Calculations on Zr substituting for Sc in ScBiFe2O6 (space group R3) (1 in 4) with DFT-PBE (remark: not the ground state) yield a DOS within ~0.4 eV of E$_F$ of 0.294 states/eV per atom, a spin polarization around the Fermi energy of -46.69 %, a net μ$_{spin}$ per cell of 39 μ_B and a maximum local spin moment of 3.656 μ_B.

Calculations on a slab cut parallel to the (0001) plane of aluminum (about 7 Å thick, with Co for the outermost Al) with DFT-PBEsol yield a computed energy gap of 0.00 eV.

Calculations on the (111) facet of diamond (carbon) (16.4 Å film, hydrogen-capped) with MACE-MPA-0+D3(BJ) (machine-learned potential) yield an E$_{surf}$ with the bulk solid and H$_2$ molecules as reference states of -1.577 J/m2.

Calculations on a neutral Si monovacancy (site 3 of 4) in GeSi$_2$ (space group C2/m, No. 12) (72-atom cell) with HSEsol (remark: doubtful) yield a net μ$_{spin}$ per cell of 0.000 μ_B.

Calculations on BiSb$_3$Se$_2$Te$_4$ (space group Pm, No. 6) with PBE+D3(BJ) yield an E$_{form}$ of -0.21 eV per atom.

Calculations on Tl replacing Sn in a sheet of SnSb$_2$Te$_4$ (under +1% of biaxial strain in its plane, 1 in 4) with DFT-PBEsol yield a work function of 5.05 eV.

Calculations on ε-ditungsten carbide with SCAN yield a DOS within ~0.4 eV of E$_F$ of 0.524 states/eV per atom.

With PBE+D3(BJ), we obtain for a two-dimensional (2D) nanosheet of ZnPbSe$_2$ (space group R3m, No. 160) (4 layers) a mean nearest-neighbour (NN) spacing of 2.592 angstrom, a z$_{max}$ − z$_{min}$ of the atomic positions of 28.68 angstrom and an average spacing between adjacent layers of 7.904 angstrom.

With PBE+D3(BJ), we obtain for ε-InSe (space group P-6m2) a computed direct band gap of 0.318 eV. Experiment gives it a band gap of 1.31 eV (4 K, near-band-edge photoluminescence peak).

Calculations on Ni substituting for Co in Co2HfSi2 (space group I4/mmm) (1 in 10) with MACE-MPA-0 (machine-learned potential) yield an energy of substitution of -0.01 eV.

With DFT-PBE, we obtain for the Al$_2$SiO$_5$(001) surface (space group Cmcm, No. 63) (13.6 Å film) (remark: doubtful: it includes the strain energy of another functional's geometry) a surface energy γ of 1.42 J/m2.

Calculations on the ZnCu$_2$(100) surface (space group I4/mmm, No. 139) (3.9 Å film) with DFT-PBE yield a DOS within ~0.2 eV of E$_F$ of 0.358 states/eV per atom.